At the r2SCAN level, CoRu3 [P-6m2] (remark: doubtful) shows a cell volume per atom of 13 Å3/atom.

According to PBE, IrMo2VO8 [Imm2] (at 10 GPa) has a near-Fermi-level density of states (DOS, window half-width ≈ 0.4 eV) of 0.338 states/eV per atom.

According to PBEsol, MnBaPAs [I4/mmm] (at 1 GPa) has a relative volume change of -1.696 %.

According to PBE+U, NaV6Cu2O12 [P-3] has a heat of formation of -2.2 eV per atom.

At the r2SCAN level, TiMoRu2 [P4/mmm] shows a near-Fermi-level density of states (DOS, window half-width ≈ 0.2 eV) of 0.702 states/eV per atom and a Fermi velocity averaged over the Fermi surface of 4.570 10⁵ m/s.

According to rSCAN, Al2SbAs [P-4m2] has a computed Eg (direct) of 1.029 eV.

According to SevenNet-0 (machine-learned potential), KCuIn [F-43m] has a heat of formation of 0.3 eV per atom.

According to PBE, Ti2LaNaO6 [Pmm2] (at 5 GPa) (remark: doubtful) has a hole effective mass (harmonic mean over directions) of 1.169 mₑ.

According to PBE, wurtzite BeTe has a mean high-frequency relative permittivity of 7.501. When BeTe (F-43m) is measured, the electronic permittivity is 6.9.

At the LDA level, Fe3NiN [Pm-3m] shows a DOS at the Fermi level of 1.384 states/eV per atom, a spin polarization P close to the Fermi level of -43.39 % and a maximum site-projected spin moment of 1.768 Bohr magnetons.

At the SevenNet-l3i5 (machine-learned potential) level, Li2AuAsSe4 [P-42m] (on the lattice of AuLi2AsS4) (remark: without LO-TO splitting) shows a maximum zone-center phonon frequency (no LO-TO splitting) of 427 1/cm.

According to PBEsol+D3(BJ), InSbSe2Te [R3m] (+2% biaxial strain in the (0001) plane, other dimensions held) has an E(ε) − E(0) of 7.230 meV per atom and a mean in-plane normal stress in the tension-positive convention of 2.370 GPa.

At the PBE level, SnSi2 [Imma] (+4.5% shear strain between [100] and [001]) shows a mean nearest-neighbor separation of 2.452 angstrom, a shortest Sn nearest-neighbour distance of 2.618 angstrom and a longest Sn–neighbour distance in the first coordination sphere of 2.819 angstrom.

According to PBEsol, MgTe2 [P63/mmc] has a near-Fermi-level density of states (DOS, window half-width ≈ 0.2 eV) of 0.180 states/eV per atom.

At the PET-OMat-S (machine-learned potential) level, Ga3Co [P4_2/mnm] (-1% uniaxial strain along [001]) shows a cell volume per atom of 16 Å3/atom. In the lab, unstrained Ga3Co (P42/mnm) shows a volume of 15.33 Å³/atom (diffraction).

According to SevenNet-l3i5 (machine-learned potential), ordered Zr0.4Ti0.6N [C2/m] (+1.2% uniaxial strain along [001]) has an E(ε) − E(0) of 1.405 meV per atom and a uniaxial stress σ (positive in tension) of 3.515 GPa.

According to PBEsol, ZnGeN2 [R3m] (+1.6% biaxial strain in the (0001) plane) (remark: without LO-TO splitting) has a maximum zone-center phonon frequency (no LO-TO splitting) of 755 1/cm. Experiment gives unstrained ZnGeN2 (Pna21) a highest zone-centre phonon of 785.9 cm⁻¹ (single crystal, polarized micro-Raman).

According to r2SCAN, CSi3 [P3m1] (+1.2% biaxial strain in the (0001) plane) has a lattice parameter along the a axis of 3.458 angstrom, a c of 11.62 angstrom, a density of 2.657 g/cm3, a mean nearest-neighbor separation of 2.051 angstrom, a shortest C nearest-neighbour distance of 1.903 angstrom and a longest C–neighbour distance in the first coordination sphere of 2.075 angstrom.

At the LDA level, a sheet of VMoTe4 (remark: doubtful) shows a near-Fermi-level density of states (DOS, window half-width ≈ 0.2 eV) of 0.741 states/eV per atom.

According to PBE+D3(BJ), SnNbS4 [P2/m] has a lattice parameter along the a axis of 5.600 angstrom, a cell parameter along the b axis of 3.509 angstrom, a c of 6.448 angstrom, a density of 4.454 g/cm3, a mean nearest-neighbor separation of 2.493 angstrom and an angle between the a and c axes of the conventional cell of 90.67 °.

According to PET-OMat-S (machine-learned potential), PbSi7C8 [P3m1] has a C44 of 118.0 GPa, a Voigt-Reuss-Hill Poisson ratio ν_VRH of 0.184, a longitudinal wave speed cL in a polycrystal of 9.077 km/s, an aggregate shear-wave velocity VS of 5.651 km/s and a Debye temperature from elastic wave velocities of 824.5 K.

According to r2SCAN+rVV10, Ge3Bi2Te6 [R3m] has a near-Fermi-level density of states (DOS, window half-width ≈ 0.4 eV) of 0.252 states/eV per atom.

At the PBE level, NbAsO5 [P4/nmm] (+2% uniaxial strain along [110], other dimensions held) shows a computed VBM–CBM gap of 3.0 eV.

At the PBE level, Au5Ag6Sb3 [P3m1] (remark: doubtful) shows a near-Fermi-level density of states (DOS, window half-width ≈ 0.4 eV) of 0.331 states/eV per atom.